AlPOSe3 (P1, No. 1); MACE-MPA-0+D3(BJ) (machine-learned potential); volume 23.2 Å³ per atom
GaZr2Mg2 (I4/mmm, No. 139); MACE-MPA-0 (machine-learned potential); volume 20.7 Å³ per atom
rhombohedral WS2, uniaxially strained by +1.2% along [11-20]; LDA; volume 16.9 Å³ per atom; vs experiment: unstrained WS2 (R3m): volume = 17.74 Å³/atom (diffraction)
SnTl2ZnP4 (I-42m, No. 121); r2SCAN+rVV10; formation energy -0.04 eV per atom
NiSc2As (Amm2, No. 38), ε_biax = -1% in the (001) plane; SCAN+rVV10; volume 17.2 Å³ per atom
ZrTe3 (P21/m, No. 11); PET-MAD-S 1.6 (machine-learned potential) (remark: doubtful: it includes the strain energy of another functional's geometry); formation energy -0.83 eV per atom
Pt2CuAl2 (P3m1); PET-OMat-S (machine-learned potential); volume 16.0 Å³ per atom
Ga2CoSe4 (I-42m, No. 121); r²SCAN (remark: doubtful); hole mass (harmonic mean over directions) 1.122 m_e
CdCaK2Sb2 (P-4m2, No. 115); PBEsol; formation energy -0.64 eV per atom
CuSrO6I (P312, No. 149), uniaxially strained by +1.5% along [1-100]; PBEsol+SOC; largest spin moment on one atom 0.870 μB; largest orbital moment on one atom, in size 0.073 μB
MgPb6Se7 (I4/mmm, No. 139); SevenNet-0 (machine-learned potential); lowest optical phonon at the zone centre (negative if imaginary) -92.90 cm⁻¹
SbN2S2 (C2/m); r2SCAN+D3(BJ); lattice constant a 6.447 Å; lattice constant b 3.686 Å; lattice constant c 9.669 Å; density 3.114 g/cm³; mean distance to the nearest neighbour 2.014 Å; mean distance from S to its 3 nearest neighbours 2.629 Å
Ba5Sb2OS (P4/mmm); PBEsol; hole mass (harmonic mean over directions) 0.211 m_e; shear modulus (Hill average) 22.05 GPa; Young's modulus (Hill average) 55.56 GPa; elastic constant C11 73.72 GPa; elastic constant C12 19.52 GPa
KInS2 (R3m); PBEsol; volume 23.6 Å³ per atom; vs experiment: KInS2 (C2/c): volume = 27.91 Å³/atom (diffraction)
TiW (Fd-3m), on the lattice of VW; PBEsol; density of states within about 0.2 eV of the Fermi level 1.367 states/eV per atom; mean Fermi velocity 4.572 10⁵ m/s
CrB-type NiB, +6.75% shear, axes [100] and [010]; rSCAN; density of states within about 0.2 eV of the Fermi level 0.279 states/eV per atom; mean Fermi velocity 4.847 10⁵ m/s
CsRbInBr5 (Pmmm); r²SCAN; electron effective mass 0.51 electron masses
B3N2P (I-4m2); PBEsol; volume 7.6 Å³ per atom
Pb2SnZnSe4 (Pm); HISS; computed smallest direct gap 2.187 eV
SnAg5 (P-62m, No. 189), ε_biax = +1% in the (0001) plane; optB86b-vdW; computed band gap 0.00 eV
Cu8VNb (Cmmm, No. 65); r²SCAN; formation energy 0.05 eV per atom
BAl3PSb3 (R3m, No. 160); LDA; formation energy 0.18 eV per atom
H4NF (P63mc, No. 186), P = 3 GPa; r²SCAN (remark: doubtful: it relaxed to a cell whose proportions differ from the given one's by over 8%); volume 9.1 Å³ per atom; vs experiment: H4NF (P63mc) at ambient pressure: volume = 10.17 Å³/atom (diffraction)
AgZnLa2Ge2 (P-6m2, No. 187); MACE-MPA-0 (machine-learned potential); shear modulus (Hill average) 36.22 GPa; Young's modulus (Hill average) 91.46 GPa; elastic constant C11 133.2 GPa; elastic constant C12 42.04 GPa; elastic constant C13 46.32 GPa; elastic constant C33 69.44 GPa
chalcopyrite ZnGeAs2 (I-42d), +2.4% biaxial strain in the (110) plane; LC-ωPBE; volume 22.2 Å³ per atom; vs experiment: unstrained ZnGeAs2 (I-42d): volume = 22.40 Å³/atom (diffraction)
ZnMgSeS (Pna21, No. 33); PBEsol; mean electronic relative permittivity 5.410; long-wavelength refractive index (mean over directions) 2.326
Ga3B2NAs4 (R3m, No. 160); PBEsol; volume 16.5 Å³ per atom
ZnZrMg (P4/nmm, No. 129); LDA; density of states within about 0.4 eV of the Fermi level 0.595 states/eV per atom
CdCaBaAs2 (Cmc21, No. 36); r²SCAN; formation energy -1.19 eV per atom
AlAuS2 (P2/c, No. 13), uniaxially strained by +2.25% along [001]; PBEsol; energy relative to the unstrained cell 3.151 meV/atom; uniaxial stress, positive in tension 2.398 GPa
Fe3Co2 (Fmmm); PBEsol; volume 11.0 Å³ per atom
Ba4SSe3 (Cmmm, No. 65); PBEsol; hole mass (harmonic mean over directions) 0.477 m_e; shear modulus (Hill average) 23.52 GPa; Young's modulus (Hill average) 59.39 GPa; Poisson's ratio (Hill average) 0.263; longitudinal speed of sound in a polycrystal 3.838 km/s